First-principles data

Calculations on SrCuF6 (R-3m) with r²SCAN yield a copper site moment of 0.66 Bohr magnetons and a fluorine site moment of 0.05 Bohr magnetons.
Calculations on CaCuMnSe3 (P21/m) with r²SCAN yield a copper site moment of -0.07 Bohr magnetons and a manganese site moment of 4.07 Bohr magnetons.
Calculations on MnNi₄Zn (P1̄, triclinic) with r²SCAN yield a manganese site moment of 3.52 Bohr magnetons and a zinc site moment of -0.03 Bohr magnetons.
Calculations on Nb₃CrGa₂C₂ (P3m1, trigonal) with r²SCAN yield a chromium site moment of 2.05 Bohr magnetons.
With r²SCAN, we obtain for Sc₂ZrCoCu₂Al₃ (Amm2, orthorhombic) a scandium site moment of 0.04 Bohr magnetons, a zirconium site moment of 0.06 Bohr magnetons and a cobalt site moment of 0.58 Bohr magnetons.
With r²SCAN+U+rVV10, we obtain for RbTl₂VBr₆ (R3̄, rhombohedral) a vanadium site moment of 1.85 Bohr magnetons.
With r²SCAN+U+rVV10, we obtain for K₃Cu₂NiBr₉ (P3̄m1, trigonal) a copper site moment of -0.41 Bohr magnetons and a nickel site moment of 1.50 Bohr magnetons.
Calculations on RbVO(PO4) (P212121) with r²SCAN+U yield a vanadium site moment of 0.71 Bohr magnetons.
With r²SCAN, we obtain for CrNi₉Sn₂ (P4/mmm, tetragonal) a chromium site moment of 2.32 Bohr magnetons.
With r²SCAN+U, we obtain for Ba₂YbUO₆ (P1̄, triclinic) an ytterbium site moment of 0.94 Bohr magnetons and a uranium site moment of -0.89 Bohr magnetons.
Calculations on HfCrMn (Imma, orthorhombic) with r²SCAN yield a hafnium site moment of 0.08 Bohr magnetons, a chromium site moment of 2.55 Bohr magnetons and a manganese site moment of -2.87 Bohr magnetons.
Calculations on SrLaMnO₄ (I4mm, tetragonal) with r²SCAN+U yield a manganese site moment of 3.39 Bohr magnetons. When SrLaMnO4 (alloy, I4/mmm) is measured, the ordered moment is 3.3 μB (for Mn, powder neutron diffraction).
With r²SCAN, we obtain for GdNi₄RhH₇ (F4̄3m, cubic) a gadolinium site moment of 6.97 Bohr magnetons, a nickel site moment of -0.27 Bohr magnetons and a rhodium site moment of 0.09 Bohr magnetons.
Calculations on Mn₆OF₁₁ (Amm2, orthorhombic) with r²SCAN+U yield an oxygen site moment of -0.15 Bohr magnetons.
With r²SCAN+U, we obtain for Ba₂BiNiO₆ (Fm3̄m, cubic) a nickel site moment of 1.34 Bohr magnetons and an oxygen site moment of -0.07 Bohr magnetons.
With r²SCAN+rVV10, we obtain for LaCeSbBr₂ (P3m1, trigonal) a cerium site moment of 1.11 Bohr magnetons.
With r²SCAN, we obtain for V₄FeRh₄ (I4/mmm, tetragonal) a vanadium site moment of 0.79 Bohr magnetons, an iron site moment of -2.58 Bohr magnetons and a rhodium site moment of -0.07 Bohr magnetons.
With r²SCAN+U, we obtain for Sr₃Y₂BiCu₃FeO₁₂ (Amm2, orthorhombic) an iron site moment of 3.70 Bohr magnetons.
With r²SCAN, we obtain for NH₄GdP₄O₁₂ (C2/c, monoclinic) a gadolinium site moment of 6.89 Bohr magnetons.
With r²SCAN, we obtain for Cr₄TiSe₈ (P3̄m1, trigonal) a titanium site moment of 0.10 Bohr magnetons.
With r²SCAN+rVV10, we obtain for C12H28N6NiO6 (P-1) a nickel site moment of 1.55 Bohr magnetons.
Calculations on CsNpI₄ (C2/c, monoclinic) with r²SCAN+U yield a neptunium site moment of 3.84 Bohr magnetons.
With r²SCAN, we obtain for Y₄UAs₅ (I4/m, tetragonal) a uranium site moment of 2.28 Bohr magnetons.
Calculations on NpZn₃P₃ (P6₃/mmc, hexagonal) with r²SCAN yield a neptunium site moment of 3.61 Bohr magnetons.